Computed values

1. hexagonal YNiAl (space group P-62m): PET-OMATPES (a learned potential that was trained on r²SCAN), at its own relaxed structure and not DFT's volume 18.0 Å^3/atom
2. tetragonal iridium oxide (space group P42/mnm): PET-OMat (a learned potential that was trained on PBE), at its own relaxed structure and not DFT's volume 11.0 Å^3/atom [observed: volume = 10.68 Å³/atom (diffraction)]
3. clinopyroxene calcium magnesium metasilicate: PBE volume 11.4 Å^3/atom [observed: volume = 10.98 Å³/atom (diffraction)]
4. Ga4SnSe7 (space group Pc): revPBE+D3 (remark: D3 may have made this false) volume 25.8 Å^3/atom [observed: volume = 26.25 Å³/atom (293 K, diffraction)]
5. B1 rubidium fluoride: vdW-DF2 volume 23.5 Å^3/atom [observed: volume = 22.43 Å³/atom (diffraction)]
6. CdCl2-type NiI2 (space group R-3m): B3LYP (remark: it relaxed far from the starting structure) volume 46.5 Å^3/atom
7. orthorhombic germanium disulfide: optB86b-vdW volume 25.4 Å^3/atom [observed: volume = 24.82 Å³/atom (diffraction)]
8. γ′-tetrairon nitride (space group Pm-3m): r²SCANh volume 11.0 Å^3/atom [observed: Fe4N (P-43m): volume = 10.89 Å³/atom (diffraction)]
9. delafossite LaCuO2 (space group R-3m): optB86b-vdW volume 18.0 Å^3/atom [observed: volume = 18.10 Å³/atom (diffraction)]
10. monoclinic Ba(IO3)2·H2O (space group C2/c): PBE+D3 volume 15.0 Å^3/atom [observed: volume = 14.91 Å³/atom (diffraction)]
11. orthorhombic La4FeSb2S10 (space group Pbcm): r²SCANh volume 22.8 Å^3/atom [observed: volume = 22.43 Å³/atom (293 K, diffraction)]
12. monoclinic thallium(I) telluride (space group C2/c): r²SCAN0 volume 34.9 Å^3/atom [observed: volume = 32.68 Å³/atom (293 K, diffraction)]
13. B1 silver bromide: vdW-DF3-opt2 volume 23.7 Å^3/atom [observed: volume = 24.04 Å³/atom (diffraction)]
14. trigonal SrBi2O6 (space group P-31m): r²SCAN+rVV10 volume 15.8 Å^3/atom [observed: volume = 15.77 Å³/atom (diffraction)]
15. rhombohedral zinc germanate (space group R-3): AM05 volume 13.4 Å^3/atom [observed: volume = 13.41 Å³/atom (diffraction)]
16. orthorhombic barium tetratitanate (space group Pmmn): PBE+D3 volume 12.5 Å^3/atom